- CNNbTa (P4/mmm), +4.5% axial strain in the [001] direction: SCAN atomic volume 11.3 A^3/atom
- GeO4Si (I-4), +0.75% biaxial strain parallel to (001): rigid-ion Morse (force field) (remark: doubtful) atomic volume 18.9 A^3/atom
- B1 PbS, +2% axial strain in the [110] direction: PET-OMAD-S (machine-learned potential) atomic volume 25.9 A^3/atom; vs measured: unstrained PbS (Fm-3m): volume 25.91 Å³/atom (150 K, diffraction)
- HgPbSTe (R3m): GGA-PBE atomic volume 34.4 A^3/atom
- HfO4Ti (P21/c): SevenNet-l3i5 (machine-learned potential) atomic volume 11.7 A^3/atom
- GaInN2 (Pmc21), +0.75% axial strain in the [010] direction: GGA-PBEsol atomic volume 13.3 A^3/atom
- BGaN2 (R3m), pressurized to 10 GPa: MS2 atomic volume 8.5 A^3/atom
- InAlPSb (R3m): r²SCAN atomic volume 27.3 A^3/atom
- MoSi4C5 (P3m1), +1.5% uniaxial strain along [0001]: MACE-MPA-0 (machine-learned potential) atomic volume 11.1 A^3/atom
- rutile GeO2 (P42/mnm), pressurized to 6 GPa: r²SCAN atomic volume 9.1 A^3/atom; vs measured: GeO2 (P42/mnm) at ambient pressure: volume 9.20 Å³/atom (diffraction)
- Ag3CuI4 (P-43m): MACE-MPA-0 (machine-learned potential) atomic volume 34.3 A^3/atom
- Cr2K3NaO8 (P-3m1), pressurized to 4.5 GPa: r²SCAN atomic volume 14.2 A^3/atom; vs measured: Cr2K3NaO8 (P-3m1) at ambient pressure: volume 15.97 Å³/atom (diffraction)